First-principles data

crystal  symmetry  theory  B<sub>0</sub> [GPa]  expt.
TiNi<sub>14</sub>Si  #12  r²SCAN  216  -
CaFeMoSb<sub>2</sub>(PO<sub>4</sub>)<sub>6</sub>  #146  r2SCAN+U  69  -
HfTa<sub>2</sub>Co<sub>2</sub>CuInSn<sub>2</sub>  #44  r²SCAN  153  -
Ti<sub>7</sub>MoN<sub>8</sub>  #225  r²SCAN  305  -
Ti<sub>2</sub>Pt<sub>2</sub>AlSb  #122  r²SCAN  151  -
Zr2GeSiSbTe  P-4m2  r²SCAN  54  -
α-Cu3V2O8  P-1  r2SCAN+U  78  bulk modulus 52 GPa (high-pressure synchrotron X-ray diffraction)
Sn<sub>3</sub>(SO<sub>4</sub>)<sub>2</sub>(SeO<sub>4</sub>)<sub>4</sub>  #2  r2SCAN+rVV10  38  -
La<sub>2</sub>Co<sub>14</sub>B  #136  r²SCAN  134  -
CrTi<sub>23</sub>O<sub>48</sub>  #8  r2SCAN+U  196  -
BeV2O6  P43212  r2SCAN+U  3  -
BiAsO<sub>4</sub> (bismuth(III) arsenate)  #11  r²SCAN  49  -
CdSnS<sub>2</sub>  #62  r²SCAN  31  -
CuV<sub>2</sub>O<sub>6</sub> (copper(II) metavanadate)  #2  r2SCAN+U+rVV10  45  -
Lu3TaO7  P1  r²SCAN  176  -
KBa<sub>5</sub>BiZn<sub>3</sub>Ge<sub>5</sub>O<sub>19</sub>(O<sub>2</sub>)  #4  r²SCAN  68  -
GdHf<sub>6</sub>NbO<sub>16</sub>  #1  r²SCAN  161  -
NiHf8C4S8  P3m1  PBEsol  85  -
GdBi<sub>17</sub>Sb<sub>6</sub>Se<sub>36</sub>  #6  r2SCAN+rVV10  33  -
Zn<sub>3</sub>AlAsSe<sub>3</sub>  #20  r²SCAN  66  -
Ba<sub>2</sub>Nd<sub>2</sub>Cd<sub>2</sub>H  #115  r2SCAN+rVV10  28  -
RbPSeS2  Immm  r2SCAN+rVV10  15  -
ZnScAlO<sub>4</sub>  #160  r²SCAN  192  -
Au<sub>2</sub>In<sub>3</sub>Sn  #224  r²SCAN  71  -